DFT results

GaBP₂ (space group #156)
functional: DFT-LDA
GH: 81.12 GPa
Hill-averaged Young's modulus: 197.8 GPa
C11: 220.7 GPa
C12: 56.27 GPa
C13: 47.50 GPa

CsBiSe2 (space group R-3m)
functional: PET-OMAD-S (machine-learned potential)
GH: 15.73 GPa
Hill-averaged Young's modulus: 40.44 GPa
C11: 51.99 GPa
C12: 14.74 GPa
C13: 23.99 GPa
C33: 55.33 GPa

Ca₃MgO₄ (space group #221)
functional: DFT (PBEsol)
GH: 85.70 GPa
Hill-averaged Young's modulus: 208.5 GPa
maximum zone-centre phonon frequency ω_max of the modelled cell: 425.7 cm-1
ν_VRH: 0.216
polycrystalline P-wave velocity: 8.351 km/s
polycrystalline shear wave velocity: 5.023 km/s

mercury telluride (space group #216), at 6 GPa
functional: DFT (PBEsol)
GH: 10.92 GPa
Hill-averaged Young's modulus: 31.17 GPa
C11: 78.29 GPa
C12: 67.34 GPa
C44: 17.30 GPa
ν_VRH: 0.427
lab value: HgTe (F-43m) at ambient pressure: shear modulus 14.7 GPa, Young's modulus 39.4 GPa (290 K, Hill average from single-crystal stiffnesses), C11 53.86 GPa (single crystal, 290 K, ultrasonic), C44 20.4 GPa (single crystal, 290 K), Poisson's ratio 0.35 (290 K, Hill average from single-crystal stiffnesses); HgTe (cubic, F-43m) at ambient pressure: C12 36.6 GPa

BeZnTe2 (space group P-4m2)
functional: PET-OMAD-S (machine-learned potential)
GH: 31.27 GPa
Hill-averaged Young's modulus: 78.47 GPa
maximum zone-centre phonon frequency ω_max of the modelled cell: 473.7 cm-1
energy of mixing ΔE_mix (reference states: ZnTe and BeTe, both in space group F4̄3m): 15.43 meV/atom
ν_VRH: 0.255
polycrystalline P-wave velocity: 4.163 km/s

CsK₃Br₄ (space group #221)
functional: DFT (PBEsol)
GH: 7.05 GPa
Hill-averaged Young's modulus: 18.17 GPa
maximum zone-centre phonon frequency ω_max of the modelled cell: 119.4 cm-1
energy of mixing ΔE_mix (reference states: KBr and CsBr, both in space group Fm3̄m): 28.80 meV/atom
ν_VRH: 0.288
polycrystalline P-wave velocity: 2.793 km/s

LaRuGa (space group #129)
functional: PET-MAD-S 1.6 (machine-learned potential)
GH: 27.49 GPa
Hill-averaged Young's modulus: 68.45 GPa
C11: 124.8 GPa
C12: 60.13 GPa
C13: 19.17 GPa
C33: 39.96 GPa

PbMgSeTe (space group #160)
functional: PET-OMAD-S (machine-learned potential)
GH: 25.01 GPa
Hill-averaged Young's modulus: 64.03 GPa
C11: 79.91 GPa
C12: 30.13 GPa
C13: 35.51 GPa
C33: 74.94 GPa

rock salt calcium sulfide, at 2 GPa
functional: PET-OMAD-S (machine-learned potential)
GH: 42.44 GPa
Hill-averaged Young's modulus: 104.3 GPa
C11: 149.5 GPa
C12: 21.46 GPa
C44: 32.05 GPa
ν_VRH: 0.229

TiAgGa₂ (space group #187)
functional: PET-OMat-S (machine-learned potential)
GH: 51.88 GPa
Hill-averaged Young's modulus: 131.5 GPa
C11: 144.0 GPa
C12: 62.02 GPa
C13: 64.37 GPa
C33: 182.9 GPa

B₃N₂P (space group #119)
functional: AM05
GH: 254.1 GPa
Hill-averaged Young's modulus: 582.7 GPa
C11: 615.2 GPa
C12: 49.93 GPa
C13: 144.0 GPa

rock salt magnesium sulfide, +4.5% shear strain between [110] and [001]
functional: DFT (PBEsol)
GH: 54.84 GPa
Hill-averaged Young's modulus: 133.4 GPa
strain energy per atom: 5.994 meV/atom
shear stress σs: 2.439 GPa
ν_VRH: 0.217

Ga₃BAs₄ (space group #215)
functional: DFT (PBEsol)
GH: 52.49 GPa
Hill-averaged Young's modulus: 129.6 GPa
maximum zone-centre phonon frequency ω_max of the modelled cell: 525.5 cm-1
energy of mixing ΔE_mix (reference states: GaAs and BAs, both in space group F4̄3m): 108.7 meV/atom
ν_VRH: 0.235
empirical Vickers hardness estimate: 7.925 GPa

B1 beryllium oxide
functional: DFT (PBEsol)
GH: 165.0 GPa
Hill-averaged Young's modulus: 406.5 GPa
ΔE relative to the WZ phase: 425.7 meV/atom
ν_VRH: 0.232
lab value: BeO (P63mc): Young's modulus 345 GPa (ceramic, 99.5% pure); BeO (hexagonal, P63mc): Poisson's ratio 0.26 (ceramic, 99.5% pure); BeO (wurtzite, P63mc): shear modulus 167 GPa

B1 barium selenide, +0.5% biaxial strain in the (001) plane
functional: DFT (PBEsol)
GH: 22.47 GPa
Hill-averaged Young's modulus: 56.53 GPa
strain energy per atom: 0.448 meV/atom
mean in-plane normal stress in the tension-positive convention: 0.500 GPa
ν_VRH: 0.258

TiAl3-type TaGa₃, on the lattice of TaAl3
functional: PET-OMat-S (machine-learned potential)
GH: 78.24 GPa
Hill-averaged Young's modulus: 194.6 GPa
C11: 205.5 GPa
C12: 84.96 GPa
C13: 73.62 GPa
C33: 267.9 GPa